Calculated properties

* η-AuSn$_{4}$ in Ccce, orthorhombic, ε$_{biax}$ = +1.6% in the (001) plane: DFT (PBEsol) average volume per atom 25.3 Å3/atom; vs expt.: unstrained AuSn4 (Aea2): volume 24.84 Å³/atom (diffraction)
* BaY$_{2}$Se$_{3}$ in P$\bar{3}$m1, trigonal: hybrid DFT (HSE06) average volume per atom 27.0 Å3/atom
* BeZnS$_{2}$ in R3m, rhombohedral: MACE-MPA-0 (machine-learned potential) average volume per atom 17.3 Å3/atom
* Cu$_{5}$Al in P$\bar{6}$2m, hexagonal: PET-OMat-S (machine-learned potential) average volume per atom 12.2 Å3/atom
* niobium monoxide (NbO) in Pm$\bar{3}$m, cubic, under 10 GPa pressure: r2SCAN+D3(BJ) average volume per atom 12.0 Å3/atom; vs expt.: NbO (Pm-3m) at ambient pressure: volume 12.44 Å³/atom (diffraction)
* La$_{2}$Ir in P$\bar{3}$m1, trigonal: DFT (PBEsol) average volume per atom 33.3 Å3/atom
* K$_{2}$Li$_{2}$STe in P4mm, tetragonal: DFT (PBEsol) average volume per atom 25.0 Å3/atom
* TaTiRh$_{4}$Al$_{6}$ in I4/mmm, tetragonal: DFT (r2SCAN) average volume per atom 14.2 Å3/atom
* Sn$_{2}$GeSi in C2, monoclinic, uniaxial strain ∥ [100]: +1.2%: DFT (PBEsol) average volume per atom 27.6 Å3/atom
* NiZrF$_{6}$ in R$\bar{3}$, rhombohedral: hybrid DFT (HSE06) average volume per atom 16.1 Å3/atom
* Ag$_{2}$ZnCl$_{4}$ in I$\bar{4}$2m, tetragonal: hybrid DFT (HSE06) average volume per atom 29.2 Å3/atom
* Gd$_{3}$NiAg$_{2}$ in P4/mmm, tetragonal: DFT (r2SCAN) average volume per atom 22.7 Å3/atom
* Pd$_{2}$CuSn$_{4}$ in R$\bar{3}$m, rhombohedral: DFT (r2SCAN) average volume per atom 20.8 Å3/atom
* titanium monoselenide (TiSe) in P6$_{3}$/mmc, hexagonal, uniaxial strain ∥ [0001]: -1%: DFT (r2SCAN) average volume per atom 17.1 Å3/atom; vs expt.: unstrained TiSe (P63/mmc): volume 17.06 Å³/atom (diffraction)
* CaMg5P4 in P-3m1, +0.8% biaxial strain in the (0001) plane: SevenNet-l3i5+D3(BJ) (machine-learned potential) average volume per atom 20.0 Å3/atom
* AlY$_{2}$Sc in P4/mmm, tetragonal: PET-MAD-S 1.6 (machine-learned potential) (remark: doubtful: it relaxed to a cell whose proportions differ from the given one's by over 8%) average volume per atom 26.6 Å3/atom
* CsRbAg$_{2}$Se$_{2}$ in P4mm, tetragonal: OFR2 average volume per atom 28.5 Å3/atom
* Cd$_{2}$Zn$_{3}$Te$_{5}$ in R3m, rhombohedral: DFT (r2SCAN) average volume per atom 31.2 Å3/atom
* Y$_{2}$SbAs in P4/mmm, tetragonal: LAK average volume per atom 28.4 Å3/atom
* 4H-zinc sulphide, uniaxial strain ∥ [11$\bar{2}$0]: +2.4%: PET-OMat-S (machine-learned potential) average volume per atom 20.4 Å3/atom; vs expt.: unstrained ZnS (4-layer polytype, P63mc): volume 19.81 Å³/atom (diffraction)
* InAlSb2 in P-4m2: HISS+SOC average volume per atom 31.6 Å3/atom
* KBaSeCl in P4/mmm: rMS-RPBEl average volume per atom 36.7 Å3/atom
* hafnium diselenide (HfSe$_{2}$) in R$\bar{3}$m, rhombohedral: r2SCAN+D3(BJ) average volume per atom 25.7 Å3/atom
* BSe in R-3m, -0.8% biaxial strain in the (0001) plane: DFT-LDA (remark: doubtful: the cell may not be fully relaxed) average volume per atom 15.4 Å3/atom